With r²SCAN, we obtain for AuPdPtTi (I4̄m2, #119) a heat of formation of -0.7 eV/atom.

Calculations on TiZrBa₂O₆ (P4/mmm, #123) (1/1 superlattice) with HSE yield a theoretical bandgap energy of 3.3 eV. As measured, TiZrBa2O6 (alloy, Pm-3m) has a band gap of 3.3 eV (diffuse reflectance).